DFT results

## monoclinic BaAu3Si (space group C2/m, no. 12), neutral gold vacancy defect (Vac_{Au}) (8-fold site), 30-atom cell
BEEF-vdW results
density of states within about 0.4 eV of the Fermi level: 0.365 states/eV per atom

## orthorhombic YFeO3 (space group Pnma), (001) surface, 7.7 Å film
DFT (PBEsol) results
work function: 4.27 eV

## monoclinic PdAu (space group C2/m, no. 12), zinc atom occupying a gold lattice site (Zn_{Au}), 1 in 18
hybrid DFT (HSE06) results
substitution energy: -1.31 eV

## monoclinic BiSbTe2O7 (space group C2, no. 5)
evGW@r2SCAN results
computed band gap: 4.37 eV

## Ca2Ir2In, film, in (100) orientation,, about 10 Å thick (on the ordered crystal's own axes), with Ba for the outermost Ca
GAM results
work function: 2.28 eV

## tetragonal SrAg5In (100) (space group I-4m2, no. 119), 10.8 Å film
DFT (PBEsol) results
work function: 4.10 eV

## Cu3Ge (space group I4/mmm), (100) surface, 14.7 Å film
HISS results
remark: doubtful
density of states within about 0.2 eV of the Fermi level: 0.302 states/eV per atom

## cubic Ir7Ga (space group Fm-3m, no. 225), neutral carbon at an interstitial site (C_{i}), 32-atom cell
OFR2 results
density of states within about 0.4 eV of the Fermi level: 0.807 states/eV per atom

## TiMo3Ga2C2 (space group P3m1), (11-20) surface, 7.6 Å film
hybrid DFT (HSE06) results
work function: 3.78 eV

## trigonal SnGeSSe3 (space group P3m1, no. 156), neutral selenium vacancy defect (Vac_{Se}) (site 1 of 6), 36-atom cell, from the pure elements
DFT (LDA) results
remark: doubtful: it includes the strain energy of another functional's geometry
formation energy: 1.29 eV

## tetragonal Sr3BeN2O (110) (space group P4/mmm, no. 123), 5.3 Å film
MACE-MPA-0 (machine-learned potential) results
surface energy: 0.51 J/m2

## VAu3 (space group P4/nmm), (100) surface, 9.3 Å film
DFT (r2SCAN) results
surface energy: 1.19 J/m2

## tetragonal LaRhPdIn2 (100) (space group P4/nmm, no. 129), 6.8 Å film
hybrid DFT (HSE06) results
computed band gap: 0.00 eV

## TeSeO4 (space group C2221)
DFT (PBEsol) results
volume: 14.0 Å³/atom
expt.: TeSeO4 (P1): volume = 15.14 Å³/atom (diffraction)

## hexagonal Ta3AsP2 (space group P-6m2, no. 187), sulfur atom occupying a phosphorus lattice site (S_{P}), 1 in 8
DFT (PBEsol) results
density of states within about 0.4 eV of the Fermi level: 0.191 states/eV per atom

## tetragonal Ti4FePd3 (110) (space group P4/mmm, no. 123), 10.0 Å film
PET-OMat-S (machine-learned potential) results
surface energy: 1.69 J/m2

## In4NP3, (11-20) film, about 10 Å thick, with As for the outermost P
HISS results
ionization potential: 5.67 eV

## monoclinic WMo3S2Te6 (space group Cm, no. 8), neutral molybdenum antisite on the tellurium site (Mo_{Te}) (site 2 of 6), 24-atom cell, from the pure elements
hybrid DFT (HSE06) results
remark: doubtful: it includes the strain energy of another functional's geometry
formation energy: 4.66 eV

## orthorhombic Ba6Au2Al (100) (space group Fmmm, no. 69), 8.5 Å film
hybrid DFT (HSE06) results
work function: 2.47 eV

## Ni3Sb (space group I4/mmm), (100) surface, 5.5 Å film
DFT (PBEsol) results
density of states within about 0.2 eV of the Fermi level: 1.358 states/eV per atom

## orthorhombic La4PdPtN4 (space group Cmmm, no. 65)
hybrid DFT (HSE06) results
computed band gap: 0.42 eV

## Sc2FeAg (space group P4/mmm)
DFT (LDA) results
volume: 16.2 Å³/atom

## tetragonal RhCoAl2 (space group P4/mmm, no. 123)
BEEF-vdW results
magnetic moment: 0.04 μB/atom

## orthorhombic ScNiAl2 (001) (space group Cmcm, no. 63), 6.6 Å film
DFT (r2SCAN) results
density of states within about 0.2 eV of the Fermi level: 0.704 states/eV per atom

## trirutile magnesium tantalate, germanium atom occupying an oxygen lattice site (Ge_{O}) (site 1 of 2), 1 in 24
optB86b-vdW results
computed widest gap near the Fermi level: 1.943 eV
computed gap between filled and empty levels: 0.444 eV
expt.: undoped MgTa2O6 (P42/mnm): band gap = 4.28 eV (absorption edge in optical transmission)

## Pt2AgSe3 (space group P-3m1)
SOGGA11-X results
remark: doubtful
computed widest gap near the Fermi level: 1.952 eV
computed gap between filled and empty levels: 1.952 eV

## tetragonal CdZn4SSe4 (space group I-4m2, no. 119), neutral sulfur self-interstitial (S_{i}), 30-atom cell, from the pure elements
DFT (r2SCAN) results
formation energy: 1.46 eV

## ZrCl (zirconium monochloride), atomically thin sheet
DFT (PBEsol) results
work function: 4.43 eV

## LaPdGe2 (space group Cmcm), (001) surface, 4.4 Å film
r2SCAN+D3(BJ) results
surface energy: 1.27 J/m2

## monoclinic Sb2AsS2 (space group C2/m, no. 12), aluminum atom occupying a sulfur lattice site (Al_{S}) (3-fold site), 8.33% Al
rVV10 results
lattice constant a: 11.18 Å
lattice constant b: 4.064 Å
lattice constant c: 12.70 Å
mean distance from the doped site to its 3 nearest neighbours: 2.796 Å
change in volume per atom: 0.639 %

## RbKBi2O4 (space group C2), (100) surface, 16.3 Å film
DFT (r2SCAN) results
surface energy: 0.46 J/m2

## hexagonal Sc5Si3 (space group P6_3/mcm, no. 193), nickel atom occupying a silicon lattice site (Ni_{Si}), 1 in 12
HISS results
density of states within about 0.4 eV of the Fermi level: 0.457 states/eV per atom